First-principles data

PBE0@PBE run on AsSbSTe₂, 2D sheet finished: theoretical minimum direct band gap = 1.861 eV
PBE0 run on BiRbTl₂I₆ [#225] finished: theoretical minimum direct band gap = 4.090 eV
DFT (LDA) run on ordered Hf₀.₂Zr₀.₈O₂ [#87], +0.75% equibiaxial strain in (001) finished: theoretical minimum direct band gap = 3.451 eV
HSE06@PBE run on SnTeSeO₈ [#156], lattice fixed to that of SnMoTeO₈ finished: theoretical minimum direct band gap = 2.294 eV
DFT-r2SCAN run on Sc4Y2O9 [R3] finished: theoretical minimum direct band gap = 4.306 eV
DFT (LDA) run on ordered Ba₀.₅Sr₀.₅ZrO₃ [#38] finished: theoretical minimum direct band gap = 3.434 eV
HSE06@PBE run on ordered Mg₀.₂₅Zn₀.₇₅O [#121] finished: theoretical minimum direct band gap = 2.992 eV; vs lab value: Mg0.25Zn0.75O (alloy, P63mc): band gap = 3.83 eV (film, optical absorption)
HSEsol run on ordered W₀.₂₅Mo₀.₇₅S₂ [#187] finished: theoretical minimum direct band gap = 2.055 eV
PBE0@PBE run on LuKS₂ [#166] finished: theoretical minimum direct band gap = 4.974 eV
HSE06@PBE run on 1T-HfSe₂ finished: theoretical minimum direct band gap = 2.243 eV; vs lab value: smallest direct gap = 2.02 eV (1T, reflectivity)
DFT (LDA) run on ordered AlAs₀.₅Sb₀.₅ [#156], [1-100] axis strained uniaxially by +1% finished: theoretical minimum direct band gap = 0.365 eV
DFT-PBEsol run on TiNaKO₃ [#15], +3% [010] uniaxial strain, lateral dimensions fixed finished: theoretical minimum direct band gap = 3.658 eV